DFT results

Compound & Space group & System & Method & Volume [Å³/atom] & experiment \\
\hline
iridium gallium chloride (Ir$_{16}$Ga$_{48}$Cl) & Fmmm, orthorhombic & non-spin-polarized & r²SCAN & 17.4 & - \\
lithium niobium technetium oxide (Li$_{24}$Nb$_{7}$TcO$_{32}$) & Cm, monoclinic & - & r²SCAN & 9.2 & - \\
B2 FeSi & - & - & GGA-PBEsol & 10.2 & - \\
sodium barium germanide (NaBaGe) & Cmcm, orthorhombic & - & r²SCAN & 35.4 & - \\
B2 Ba1 O5 Zn1 & C2, monoclinic & - & HSE & 13.4 & - \\
barium rhodium silicide (BaRh$_{3}$Si$_{2}$) & Imma, orthorhombic & - & r²SCAN & 17.1 & - \\
Sr3Pd7B2 & R-3m & - & r²SCAN & 17.6 & - \\
Li-Ga compound Li$_{3}$Ga$_{7}$ & R$\bar{3}$m, rhombohedral & - & r²SCAN & 17.6 & - \\
Be1 Cu2 Ge1 Te4 & I$\bar{4}$2m, tetragonal & - & HSE & 25.7 & - \\
As1 Ce3 S3 & P2$_{1}$3, cubic & - & r²SCAN & 24.1 & - \\
ordered CdSnSb$_{1.5}$P$_{0.5}$ & C2, monoclinic & - & r2SCAN+rVV10 & 31.8 & - \\
LiMgVO4 & Cmcm & - & r²SCAN & 10.7 & volume 10.80 Å³/atom (293 K, diffraction) \\